First-principles data

Crystal; Symmetry; System; Method; Remark; Result; measured
Sb₄N₆O; Pnnm, No. 58; -; MACE-MPA-0 (machine-learned potential); -; lowest optical phonon frequency at Γ (imaginary shown as negative) 41.94 cm-1; -
ScSeCl₇; P1, No. 1; -; r2SCAN+D3(BJ); -; formation energy per atom -1.3 eV atom⁻¹; -
SnPdSe₄; P2₁/c, No. 14; -; DFT (r2SCAN); doubtful: it includes the strain energy of another functional's geometry; formation energy per atom -0.2 eV atom⁻¹; -
NiFe₃; R3̄m, No. 166; -; MACE-MPA-0 (machine-learned potential); -; formation energy per atom 0.0 eV atom⁻¹; -
CoZr₂As₂; P6₃/mmc, No. 194; -; DFT (PBEsol); -; magnetization M 0.1 μB/atom; -
CdSnSe₂; P3m1, No. 156; -; mBEEF; doubtful: it includes the strain energy of another functional's geometry; formation energy per atom -0.3 eV atom⁻¹; -
CoTaSe₅; Cmcm, No. 63; +1.5% [100] uniaxial strain; hybrid DFT (HSE06); -; calculated VBM–CBM gap 0.0 eV; -
TaRuFeAl; F-43m; -; hybrid DFT (HSE06); -; electron band mass 0.24 m0; -
FePSe4; C2/m; -; rev-vdW-DF2; -; magnetization M 0.2 μB/atom; -
BaSrScFeO6; F-43m; on the lattice of BaSrScTiO6; hybrid DFT (HSE06); -; "polycrystalline Poisson's ratio ν (Hill average) 0.264; longitudinal sound velocity vl (polycrystalline) 6.088 km/s; speed of sound (shear waves, polycrystal) 3.446 km/s; ΘD (elastic) 483.4 K"; -
Hg5S2Te3; I-4m2; -; DFT (PBEsol); -; "stiffness matrix element C44 15.35 GPa; polycrystalline Poisson's ratio ν (Hill average) 0.378; longitudinal sound velocity vl (polycrystalline) 2.869 km/s; speed of sound (shear waves, polycrystal) 1.272 km/s; ΘD (elastic) 136.3 K"; -
ZnTe; R3m; -; hybrid DFT (HSE06); -; "calculated minimum vertical band gap 2.178 eV; orientationally averaged effective hole mass (harmonic average) 0.252 m0; G_Hill 23.96 GPa; modulus of elasticity (Hill average) 61.52 GPa; stiffness matrix element C11 81.94 GPa; stiffness matrix element C12 33.86 GPa"; "ZnTe (F-43m): band gap 2.26 eV (298 K), shear modulus 23.4 GPa, Young's modulus 61.1 GPa; ZnTe (zincblende, F-43m): hole mass 0.65 m_e (300 K)"
Pr2ZrO2; I4/mmm; -; DFT (PBEsol); doubtful: the cells may be in different spin or electronic states, so their differences needn't come from the stated change; electronic DOS in a window of about ±0.2 eV centered on the Fermi energy 2.919 states/eV per atom; -
In₂Au₃Ag₃; C2, No. 5; -; MACE-MPA-0 (machine-learned potential); -; atomic volume 19 Å3/atom; -
Ba2CdBi2; Cmc21; -; hybrid DFT (HSE06); -; "lattice parameter a 5.019 Å; lattice parameter b 18.71 Å; c lattice constant 8.557 Å; theoretical density 6.653 g/cm³; ⟨dNN⟩ 3.219 Å"; -
Fe₂AgSbTe₄; Fmm2, No. 42; -; DFT (LDA); not the ground state; "electronic DOS in a window of about ±0.4 eV centered on the Fermi energy 1.142 states/eV per atom; electron spin polarization in an energy window around EF -58.29 %; largest single-site spin moment (m_max) 2.849 μ_B"; -
H2Ca2O3; P-3m1; -; HSE06+BSE; -; "reflectivity at 589 nm 8.768 %; refractive index at 589 nm 1.841"; -
C6H8Cl6Cu2N4; P-1; -2.4% biaxial strain in the (001) plane; rVV10; "not the ground state; doubtful: the gap is so narrow that the bands may be inverted"; electron band mass 2.65 m0; -
GaAl₅Ag₉; R3, No. 146; -; hybrid DFT (HSE06); -; atomic volume 18 Å3/atom; -
Cd₃Ag₂Au₄; C2/m, No. 12; biaxially strained by -1.6% in the (010) plane; DFT (r2SCAN); -; "lattice parameter a 9.430 Å; lattice parameter b 3.095 Å; c lattice constant 11.71 Å; theoretical density 13.36 g/cm³; ⟨dNN⟩ 2.809 Å; shortest center-to-vertex distance in the Cd coordination polyhedron 2.742 Å"; -
MgNaAsI₆; P312, No. 149; -; AM05; doubtful; electron band mass 0.72 m0; -
ordered Ba₀.₅Sr₀.₅O; P6̄m2, No. 187; -1% [112̄0] uniaxial strain; HSE06@PBE; -; calculated minimum vertical band gap 4.467 eV; -
ZnAg₄Sc₅; P4/mmm, No. 123; -; DFT (PBEsol); -; bulk modulus 90 GPa; -
CdZn7S7Se; P3m1; -; B3PW91; -; "strong-absorption onset (α = 10 μm⁻¹) 4.218 eV; reflectivity at 589 nm 16.79 %; refractive index at 589 nm 2.388; Im(ñ) at 589 nm 0.001; refractive index at 193 nm 3.009; Im(ñ) at 193 nm 1.090"; -
GeBiSbTe4; -; sheet, +2.4% biaxial strain in its plane; DFT (r2SCAN); doubtful; EA 5.2 eV; -
Pb₃Si₂C₃; Fmm2, No. 42; -; DFT (PBEsol); -; "theoretical density 7.745 g/cm³; ⟨dNN⟩ 2.085 Å; lattice parameter a 6.223 Å; lattice parameter b 7.588 Å; c lattice constant 12.96 Å; ⟨d⟩ from the Pb site to its 4 NNs 2.786 Å"; -
MoNb₂HfAs₄; Pmm2, No. 25; in the unit cell of TaNb₂MoAs₄; DFT (r2SCAN); doubtful: the average over energy may be far from the value at the Fermi level itself, and can even change the other way; electronic DOS in a window of about ±0.2 eV centered on the Fermi energy 0.245 states/eV per atom; -
PbBa₂Te₃; P3̄m1, No. 164; biaxially strained by +2% in the (0001) plane; hybrid DFT (HSE06); -; "lattice parameter a 4.957 Å; c lattice constant 11.64 Å; theoretical density 5.795 g/cm³; ⟨dNN⟩ 3.433 Å; shortest center-to-vertex distance in the Te coordination polyhedron 3.357 Å; longest Te–X distance (X = first-shell neighbor) 3.515 Å"; -
RuNb₁₁; Immm, No. 71; -; PET-OMAD-S (machine-learned potential); -; formation energy per atom -0.1 eV atom⁻¹; -
Al₅MoTi₆; Cmmm, No. 65; -; vdW-DF-cx; -; calculated VBM–CBM gap 0.0 eV; -
ZnPd₂Ag; P4/mmm, No. 123; relaxed from Cmmm; r2SCAN+SOC; -; "electronic DOS in a window of about ±0.2 eV centered on the Fermi energy 0.191 states/eV per atom; mean Fermi speed 7.701 10⁵ m/s; energy difference ΔE with respect to the Fm3̄m phase 10.83 meV per atom"; -
InCuO; Cmme; -; SevenNet-0 (machine-learned potential); -; atomic volume 18 Å3/atom; -